Computed values

Compound & Symmetry & Case & Theory & Result & experiment \\
\hline
orthorhombic MgAlF5 (101) & Immm & a half layer of AlF2 termination above F & r²SCAN & outward relaxation of surface Al atoms relative to the slab center -0.29 angstrom & - \\
orthorhombic PbO & Pbcm & - & r2SCAN+rVV10 & energy cost of exfoliation per unit area (ΔE_exf) 22.4 meV Å⁻²; energy per atom required to isolate a layer from the bulk 73 meV per atom; depth of the monolayer valence band maximum below the vacuum level 5.07 eV & - \\
willemite (Zn2SiO4) & - & - & r²SCAN & V/N 12.4 Å3/atom & volume = 12.42 Å³/atom (diffraction) \\
triclinic CuP10 & P-1 & - & r2SCAN+rVV10 & E above hull 0.0 meV per atom; cohesive energy Ec 3.67 eV/atom; density ρ 2.79 g cm⁻³ & - \\